DFT results

Formula  Space group  experimental value  Functional  Result
Ti2PdN (titanium palladium nitride)  P63/mmc  -  DFT (r2SCAN)  cell volume per atom 12.7 Å³/atom
Hg6(PF6)Te4F3  P1  -  DFT (r2SCAN)  calculated Kane energy E_P of the lowest direct interband transition 0.01 eV
BaIrP (barium iridium phosphide)  P213  -  r2SCAN+rVV10  volumetric mass density 8.82 g/cm³; ΔE vs. competing phases -145 meV/atom; cohesive energy E_c 5.54 eV per atom; DOS(E_F) 0.28 per eV per atom
Co-Pd-Be-Al compound Co2Pd2Be3Al  P4/mmm  -  DFT (r2SCAN)  magnetic moment 0.00 μ_B/atom
La2Th  R-3m  -  isotropic Eliashberg theory in PBEsol  T_c (isotropic Migdal–Eliashberg) 4.2 K
Na2LiAlF6 (sodium lithium aluminum fluoride)  P-1  Na2LiAlF6 (P21/c): volume 10.63 Å³/atom (293 K, diffraction)  r2SCAN+rVV10  cell volume per atom 11.3 Å³/atom
ScO(HCO2)  Pmm2  -  DFT (r2SCAN)  E_form -1.87 eV per atom
Lu2CoBe2B6 (lutetium cobalt beryllium boride)  Cmmm  -  DFT (r2SCAN)  solar-weighted absorptance of a planar surface 45 %; negative of the ratio of the real to the imaginary part of the permittivity at 633 nm 0.11; 633 nm reflectivity 52 %
β-GaAlO3  -  GaAlO3 (alloy, R-3c): band gap 6.45 eV (film, XPS energy-loss onset)  hybrid DFT (HSE06)  calculated direct gap E_g^dir 5.20 eV
Ge4Ir4Sb2S7  Cmc21  -  DFT-PBEsol  magnetic moment 0.00 μ_B/atom
beta-PbTeO3  -  -  r2SCAN with spin-orbit coupling  VBM spin splitting (r2SCAN) 24 meV; α_R (VBM, r2SCAN) 0.18 eV Å; fraction of the valence-band-edge spin texture along a single axis (r2SCAN) 87 %; overall single-axis fraction of the VBM spin texture (r2SCAN) 45 %; CBM spin splitting (r2SCAN) 65 meV
IrSbTe  P213  -  r2SCAN+rVV10  calculated band gap E_g 0.87 eV